{"formula": "C", "sg": "I41/amd", "case": "B_C, under -1% of biaxial strain in the (001) plane, 6.25% B", "xc": "non-SCC DFTB (tight binding)", "calculated maximum gap around the Fermi energy [eV]": 7.440, "calculated energy separation between the highest filled and lowest empty states [eV]": 0.000, "experiment": "undoped C (diamond, Fd-3m): band gap = 5.47 eV"}
{"formula": "tungsten molybdenum telluride (WMoTe4)", "sg": "Pmma", "xc": "HSE06", "calculated maximum gap around the Fermi energy [eV]": 1.210, "calculated energy separation between the highest filled and lowest empty states [eV]": 1.210}
{"formula": "α-quartz SiO2", "case": "neutral V_Si, 27-atom cell", "xc": "HSE06@PBE", "calculated maximum gap around the Fermi energy [eV]": 4.032, "calculated energy separation between the highest filled and lowest empty states [eV]": 1.073, "total magnetization of the cell [μ_B]": 4, "largest local magnetic moment (spin contribution) [μ_B]": 0.577, "experiment": "undoped SiO2 (quartz, P3121): band gap = 9.0 eV (approximate)"}
{"formula": "Al1 As1 In1 Sb1", "sg": "R3m", "case": "neutral V_In, 28-atom cell", "xc": "HSE06", "remark": "doubtful: the step to a band edge, which was taken from another method's bands, may not hold here", "calculated maximum gap around the Fermi energy [eV]": 0.478, "calculated energy separation between the highest filled and lowest empty states [eV]": 0.038}
{"formula": "t-HfO2", "case": "Si_Hf, under +3% of biaxial strain in the (001) plane, 6.25% Si", "xc": "PBEsol", "calculated maximum gap around the Fermi energy [eV]": 4.255, "calculated energy separation between the highest filled and lowest empty states [eV]": 4.255, "experiment": "HfO2 (phase not stated): band gap = 5.6 eV (approximate, gate dielectric)"}
{"formula": "SnSi2C3", "sg": "Imm2", "case": "neutral C-on-Si antisite, 30-atom cell", "xc": "HSEsol", "calculated maximum gap around the Fermi energy [eV]": 1.738, "calculated energy separation between the highest filled and lowest empty states [eV]": 1.738}
{"formula": "Hg2 O4 Si1", "sg": "Fddd", "xc": "PBE0@PBE", "calculated maximum gap around the Fermi energy [eV]": 3.356, "calculated energy separation between the highest filled and lowest empty states [eV]": 3.356}
{"formula": "magnesium cadmium sulfide (MgCdS2)", "sg": "R3m", "xc": "PBE", "calculated maximum gap around the Fermi energy [eV]": 1.856, "calculated energy separation between the highest filled and lowest empty states [eV]": 1.856}
{"formula": "Ge1 N4 Si2", "sg": "P21/m", "case": "neutral V_N (site 3 of 4), 28-atom cell", "xc": "HSE06", "calculated maximum gap around the Fermi energy [eV]": 2.289, "calculated energy separation between the highest filled and lowest empty states [eV]": 0.000}
{"formula": "S4 Se2 Sn3", "sg": "P-3m1", "case": "Br_Se, 1 in 8", "xc": "PBE+D3(BJ)", "calculated maximum gap around the Fermi energy [eV]": 0.532, "calculated energy separation between the highest filled and lowest empty states [eV]": 0.000}
{"formula": "β-GaS", "sg": "P63/mmc", "xc": "r2SCAN+D3(BJ)", "calculated maximum gap around the Fermi energy [eV]": 1.907, "calculated energy separation between the highest filled and lowest empty states [eV]": 1.907, "experiment": "band gap = 2.5 eV"}
{"formula": "C6 Si5 Sn1", "sg": "C2", "case": "neutral C_i, 36-atom cell", "xc": "r2SCAN", "calculated maximum gap around the Fermi energy [eV]": 0.916, "calculated energy separation between the highest filled and lowest empty states [eV]": 0.119}